Sn₃MgC (Pm3̄m, no. 221) by PET-MAD-S 1.6 (machine-learned potential) -> volume 21.8 Å³/atom
In₃AgZr₄ (P4/mmm, no. 123) by rVV10 (remark: doubtful: it includes the strain energy of another functional's geometry) -> formation energy -0.21 eV/atom
Sn₂Rh (Pnma, no. 62), shear strain of +1.8% between the [001] and [100] directions by LDA -> density of states within about 0.4 eV of the Fermi level 0.482 states/eV per atom
Fe3Ir3Co8 (Cmmm), -3% uniaxial strain along [010] by GGA-PBEsol -> lattice constant a 3.636 Å, lattice constant b 24.08 Å, lattice constant c 3.608 Å, density 12.78 g/cm³, mean distance to the nearest neighbour 2.447 Å, shortest distance from Ir to its first shell of neighbours 2.505 Å
L12 Ga₃Sc (Pm3̄m, no. 221) by HSE -> volume 17.0 Å³/atom [experimental value: volume = 17.17 Å³/atom (diffraction)]
CmS₂ (P2₁/m, no. 11), [001] axis strained uniaxially by -0.8% by HSE -> largest spin moment on one atom 6.768 μB
GdSb2O4Cl (P4/mmm) by r²SCAN -> elastic constant C33 100.2 GPa, elastic constant C44 24.43 GPa, largest spin moment on one atom 6.745 μB, Poisson's ratio (Hill average) 0.276, longitudinal speed of sound in a polycrystal 4.670 km/s, transverse speed of sound in a polycrystal 2.597 km/s
CrV2MoN4 (P3m1), P3m1 order with 9% unlike pairs by AM05 -> density of states within about 0.4 eV of the Fermi level 0.468 states/eV per atom
Pt₂BaP (I4₁/amd, no. 141) by HSE -> computed band gap 0.00 eV
Cs2NpCl6 (Fm-3m) by MACE-MPA-0+D3(BJ) (machine-learned potential) -> bulk modulus 10 GPa
spinel Cr₂CuTe₄, collinear uudd ordering by LDA -> magnetic moment 0.00 μB/atom [experimental value: Cr2CuTe4 (spinel, Fd-3m): saturation moment per atom = 0.704 μB (4 K)]
HfSi3C4 (P-43m), Imm2 order with 50% unlike pairs by PET-OMat-S (machine-learned potential) -> transverse speed of sound in a polycrystal 3.903 km/s, elastic Debye temperature 569.2 K
Mo₅Ti₃ (Im3̄m, no. 229), in the V₃Mo₅ lattice by HSE -> computed band gap 0.00 eV
Hg₂Cd₂SeTe₃ (R3̄m, no. 166) by PET-MAD-S 1.6 (machine-learned potential) -> volume 27.2 Å³/atom
YLuTi2O7 (C2) by r²SCAN -> density 4.902 g/cm³, mean distance to the nearest neighbour 1.901 Å, lattice constant a 6.681 Å, lattice constant b 9.317 Å, lattice constant c 5.229 Å, β of the conventional cell 101.0 °
Sn₃CuRh (I4mm, no. 107) by r²SCAN -> density 8.615 g/cm³, mean distance to the nearest neighbour 2.807 Å, lattice constant a 3.267 Å, lattice constant c 18.88 Å, mean distance from the Sn site to its 10 nearest neighbours 3.059 Å